First-principles data

At the DFT-HSE06 level, Al2As3B4PSb2 (Cm, monoclinic) ([010] axis strained uniaxially by -1.5%) shows a lattice constant a of 19.41 Å, a lattice constant b of 3.613 Å, a length of lattice vector c of 6.371 Å, a ρ of 4.699 g/cm3, a mean NN distance of 2.160 Å and a shortest Sb–neighbor distance in the first coordination shell of 2.231 Å. At the DFT-r2SCAN level, Ga2Hf6Ni (P-62m, hexagonal) shows a lattice constant a of 7.698 Å, a length of lattice vector c of 3.345 Å, a ρ of 12.28 g/cm3 and a mean NN distance of 2.740 Å. According to HSE06+D3, C6H4F8N2O6 (P-1, triclinic) (pressure: 1 GPa) has a lattice constant a of 4.885 Å, a lattice constant b of 6.208 Å, a length of lattice vector c of 8.810 Å, a ρ of 2.234 g/cm3, a mean NN distance of 1.259 Å and a shortest H–neighbor distance in the first coordination shell of 1.088 Å. According to DFT-r2SCAN, Co7Mo3NbW2 (R3m, rhombohedral) (-3.6% isotropic strain within the (0001) plane) has a lattice constant a of 4.592 Å, a length of lattice vector c of 27.02 Å, a ρ of 11.72 g/cm3, a mean NN distance of 2.454 Å, a shortest Mo–neighbor distance in the first coordination shell of 2.657 Å and a (0001) out-of-plane strain of 4.841 %. At the r²SCAN+D3(BJ) level, Cl2ORu (Immm, orthorhombic) shows a lattice constant a of 3.536 Å, a lattice constant b of 3.643 Å, a length of lattice vector c of 11.37 Å, a ρ of 4.261 g/cm3, a mean NN distance of 2.107 Å and a shortest O–neighbor distance in the first coordination shell of 1.822 Å. Measurements on it find a = 3.52 Å (on the paper's own axes). According to DFT-PBEsol, IrPd7 (Fm-3m, cubic) has a lattice constant a of 7.729 Å, a ρ of 13.48 g/cm3 and a mean NN distance of 2.733 Å. According to DFT-r2SCAN, BaIrPb (P4/nmm, tetragonal) (pressure: 4 GPa) has a lattice constant a of 4.584 Å, a length of lattice vector c of 7.762 Å, a ρ of 10.93 g/cm3, a mean NN distance of 2.953 Å, a shortest Pb–neighbor distance in the first coordination shell of 2.749 Å and a maximum first-shell bond length around lead of 2.749 Å. At the DFT-r2SCAN level, CdPbSeTe (P4/nmm, tetragonal) (pressure: 3 GPa) shows a lattice constant a of 4.371 Å, a length of lattice vector c of 11.70 Å, a ρ of 7.819 g/cm3, a mean NN distance of 2.762 Å, a shortest Se–neighbor distance in the first coordination shell of 2.638 Å and a maximum first-shell bond length around selenium of 3.091 Å.